[DFT-PBEsol] 4H-ZnS (space group P63mc), started as P63mc (form 1) (remark: doubtful: it includes the strain energy of another functional's geometry): ΔHf = -0.81 eV atom⁻¹; vs experiment: ZnS (phase not stated): formation enthalpy = -206 kJ/mol (298 K)
[MACE-MPA-0 (machine-learned potential)] Mg3Zr2O7 (magnesium zirconium oxide) (space group Cmc21): ΔHf = -3.07 eV atom⁻¹
[DFT-PBE] AlIn3O6 (aluminum indium oxide) (space group R-3) (remark: doubtful: it includes the strain energy of another functional's geometry): ΔHf = -1.82 eV atom⁻¹
[DFT-PBE] InGa2Sb2As (space group Imm2) (remark: doubtful: it includes the strain energy of another functional's geometry): ΔHf = -0.15 eV atom⁻¹
[rSCAN] Ba2ZrTiO6 (barium zirconium titanium oxide) (space group P4/mmm) (remark: doubtful: it includes the strain energy of another functional's geometry): ΔHf = -3.54 eV atom⁻¹
[PET-OMat-S (machine-learned potential)] SnReS3Te (space group P3m1) (remark: doubtful: it includes the strain energy of another functional's geometry): ΔHf = -0.07 eV atom⁻¹
[DFT-PBEsol] AlBN2 (space group C2/m) (remark: doubtful: it includes the strain energy of another functional's geometry): ΔHf = -0.88 eV atom⁻¹
[rev-vdW-DF2] ScInH2F2 (space group R3m): ΔHf = -1.56 eV atom⁻¹
[DFT-PBEsol] orthorhombic bismuth trifluoride: ΔHf = -2.42 eV atom⁻¹; vs experiment: formation enthalpy = -899.6 kJ/mol (solution calorimetry)
[DFT-PBEsol] TiScO3 (space group R3c): ΔHf = -3.28 eV atom⁻¹
[DFT-PBEsol] YPt2CdP (yttrium platinum cadmium phosphide) (space group P4/nmm): ΔHf = -0.64 eV atom⁻¹
[DFT-PBE] TaNbC2 (tantalum niobium carbide) (space group P-6) (remark: doubtful: it includes the strain energy of another functional's geometry): ΔHf = -0.12 eV atom⁻¹